Computed values

Q: What does r²SCAN-L give for antifluorite Na2Se?
A: The average volume per atom is 25.5 A^3/atom.
When Na2Se (Fm-3m) is measured, the volume is 26.31 Å³/atom (diffraction).

Q: What does RPBE give for NZP-type RbTi2(PO4)3?
A: The average volume per atom is 13.9 A^3/atom.
In the lab, RbTi2(PO4)3 (R-3c) shows a volume of 12.97 Å³/atom (295 K, diffraction).

Q: What does vdW-DF2 give for Ca4GdO(BO3)3 [No. 8]?
A: The average volume per atom is 13.2 A^3/atom.
When it is measured, the volume is 12.49 Å³/atom (diffraction).

Task: estimate the GGA-PBE result for AlBr3 [No. 14] (remark: it relaxed far from the starting structure).
Answer: average volume per atom 47.4 A^3/atom
In the lab, it shows a volume of 33.86 Å³/atom (diffraction).